Simulation summary

ScHfTiN3 (Imm2) was studied in DFT (r2SCAN), where its density equals 8.02 g/cm³, its energy above competing phases equals 35 meV/atom, its cohesive energy equals 6.93 eV/atom and its states at Fermi level equals 0.34 per eV per atom.
Within r²SCAN, of the electrons alone, at long wavelengths, BeSiP₂ (Pna2₁, orthorhombic) is found to have a birefringence of 0.046 and a refractive index of 2.962.
stishovite (silicon(IV) oxide) was studied in G0W0@r²SCAN, where its calculated least direct gap by G0W0 with spin-orbit coupling equals 9.14 eV and its calculated excess of the least direct gap over the band gap by G0W0 with spin-orbit coupling equals 0.00 eV.
Within DFT (r2SCAN), Al₁₁Mn₁₃Cu₄Te₃₂ (P4̄, tetragonal) is found to have a density of 4.84 g/cm³, an energy above competing phases of 27 meV/atom, a cohesive energy of 3.34 eV/atom and a states at Fermi level of 0.31 per eV per atom.
Within DFT (r2SCAN), Au₃PdMg₄ (Im3̄m, cubic) is found to have a width of the hyperbolic range of photon energy of 0.00 eV, a chroma C* of 10, a lightness L* of 94, a redness a* of -3, a yellowness b* of 10 and a least plasma energy over polarisations of 7.78 eV.
Be₉S₁₀ (C2, monoclinic) (temperature: 300) was studied in Boltzmann equation in PET-MAD, on a structure that the potential relaxed and DFT didn't, where its mean lattice thermal conductivity at 300 K by the Boltzmann equation in a learned potential equals 58.64 W/(m K), its lattice thermal conductivity in its best direction at 300 K by the Boltzmann equation in a learned potential equals 69.99 W/(m K), its lattice thermal conductivity in its worst direction at 300 K by the Boltzmann equation in a learned potential equals 38.38 W/(m K), its ratio of the best direction's lattice thermal conductivity to the worst's at 300 K by the Boltzmann equation in a learned potential equals 1.82, its mean lattice thermal conductivity with one isotope of each element at 300 K by the Boltzmann equation in a learned potential equals 61.78 W/(m K) and its mean width of the phonons, as a share of their frequency, at 300 K by the Boltzmann equation in a learned potential equals 0.37 %.
Within Boltzmann equation in r²SCAN, UPb₂BaRb₂O₉ (P3̄c1, trigonal) (temperature: 300) is found to have a mean lattice thermal conductivity at 300 K by the Boltzmann equation in r2SCAN of 2.98 W/(m K), a lattice thermal conductivity in its worst direction at 300 K by the Boltzmann equation in r2SCAN of 2.92 W/(m K), a ratio of the best direction's lattice thermal conductivity to the worst's at 300 K by the Boltzmann equation in r2SCAN of 1.05, a mean width of the phonons, as a share of their frequency, at 300 K by the Boltzmann equation in r2SCAN of 3.81 % and a share of the lattice thermal conductivity that is tunnelling between modes at 300 K by the Boltzmann equation in r2SCAN of 23.80 %.
Within r²SCAN+rVV10, from the elastic constants, PtSiS (P213) is found to have a longitudinal sound speed of a polycrystal of 5.77 km/s, a shear sound speed of a polycrystal of 3.28 km/s and a Debye temperature from the elastic constants of 427 K.
The (011) surface of Sn₂YLaO₇ (Imma, orthorhombic) was studied in DFT (r2SCAN) (remark: may be polar), where its surface energy equals 1.62 J/m2.
Within r²SCAN+rVV10, BaPt2P (I41/amd) is found to have a net moment of 0.00 μB/atom.
Within DFT (r2SCAN), the (103) surface of Ga₄Ag₄Ba₃ (Immm, orthorhombic) is found to have a surface energy of 0.64 J/m2.
Sr2LaMgIr (P4/mmm) was studied in DFT (r2SCAN), where its width of the hyperbolic range of photon energy equals 0.00 eV, its chroma C* equals 7, its lightness L* equals 77, its redness a* equals 6, its yellowness b* equals 3 and its least plasma energy over polarisations equals 2.87 eV.
Within r²SCAN+U, Mn₂HF₃ (P2/m, monoclinic) is found to have an energy of formation of -2.19 eV/atom.
Within Boltzmann equation in the hybrid HSE06, NiMgO₂ (P4/mmm, tetragonal) (temperature: 300, grain: 20) is found to have a mean width of the phonons, as a share of their frequency, at 300 K by the Boltzmann equation in HSE06 of 1.11 % and a share of the lattice thermal conductivity that is tunnelling between modes at 300 K by the Boltzmann equation in HSE06 of 0.64 %.
Within r²SCAN+rVV10, BiMgLi₃Se (R3m, rhombohedral) is found to have a shear modulus of 24 GPa and a Young's modulus of 58 GPa.
CoMnB₂ (Pmn2₁, orthorhombic) was studied in DFT (r2SCAN), where its mean linear thermal expansion at 300 K in the full quasi-harmonic approximation by r2SCAN equals 9.1 10⁻⁶/K and its share of the positive part of the expansion at 300 K that modes with a negative Grüneisen parameter cancel, by r2SCAN equals 0.00 %.
Within DFT (r2SCAN), Si₄BC₄P (R3m, rhombohedral) is found to have a volume of 10.6 Å³/atom.
TiPdPb (Fmm2) was studied in DFT (r2SCAN), where its net moment equals 0.00 μB/atom.
GaOs₂ReGe₄ (Pnn2, orthorhombic) (temperature: 300) was studied in DFT (r2SCAN), where its lattice thermal conductivity along c at 300 K by the Boltzmann equation in r2SCAN equals 1.64 W/(m K).
α-Zn3(PO4)2 (C2/c) was studied in DFT (r2SCAN), where its volume equals 12.9 Å³/atom. As measured, it has a volume of 12.80 Å³/atom (diffraction).
Within r²SCAN+rVV10, Th₂YAs₂Se (Immm, orthorhombic) is found to have a volume of 25.8 Å³/atom.
Within Boltzmann equation in r²SCAN, Li2PtO3 (Fddd) (temperature: 300) is found to have a mean lattice thermal conductivity at 300 K by the Boltzmann equation in r2SCAN of 4.15 W/(m K), a lattice thermal conductivity in r2SCAN at 300 K in the worst direction of 3.80 W/(m K), a ratio of the best direction's lattice thermal conductivity to the worst's at 300 K by the Boltzmann equation in r2SCAN of 1.16 and a mean width of the phonons, as a share of their frequency, at 300 K by the Boltzmann equation in r2SCAN of 5.27 %.
WZr₂N₂ (I4/mmm, tetragonal) was studied in DFT (r2SCAN), where its density equals 10.15 g/cm³, its energy above competing phases equals 41 meV/atom, its cohesive energy equals 7.31 eV/atom and its states at Fermi level equals 0.25 per eV per atom.
Within ensemble Monte Carlo (on r²SCAN's valleys corrected by HSE06), gallium monophosphide (GaP) (P6₃mc, hexagonal) (bands: hse06, direction: fastest, kelvin: 300, field: 100, length: 50) is found to have a maximum drift velocity of electrons of 1.11 10⁷ cm/s, a field at which electrons reach 90% of their maximum velocity of 57 kV/cm, a fall of the electrons' velocity between the field of its maximum and twice that field of 9 %, a drift velocity of electrons at 100 kV/cm of 1.11 10⁷ cm/s, a mean energy of electrons at 100 kV/cm of 0.162 eV and a mean velocity of electrons over their first 50 nm at 100 kV/cm of 1.24 10⁷ cm/s.
W₂HgSmO₈ (P1̄, triclinic) was studied in r²SCAN+rVV10, where its volume equals 15.7 Å³/atom.
Al₂Ir₄CoMn (P4/mmm, tetragonal) was studied in DFT (r2SCAN), where its bulk modulus equals 244 GPa.
copper disulphide (CuS₂) (Pnnm, orthorhombic) was studied in vdW-DF3-opt2, where its energy of formation equals -0.20 eV/atom.
Within DFT (r2SCAN), In4S3 (Pnma) is found to have a density of 4.60 g/cm³, an energy above competing phases of 38 meV/atom and a cohesive energy of 3.20 eV/atom.
Sn₃CsAs₃ (Pnma, orthorhombic) was studied in hybrid DFT (HSE06), where its calculated least direct gap equals 1.38 eV, its density equals 5.10 g/cm³ and its energy above competing phases equals -70 meV/atom.
Within DFT (r2SCAN), the (111) surface of Sn₂Sr₆NH (Fm3̄m, cubic) is found to have an ionization energy of 3.03 eV.
BaCuO2 (P3121) was studied in r²SCAN+U, where its energy of formation equals -1.83 eV/atom.
Within r²SCAN with the coupling to phonons, Tc₂PaY₂ (C2/c, monoclinic) is found to have a Sommerfeld coefficient γ in r2SCAN of 12.74 mJ/(mol K²).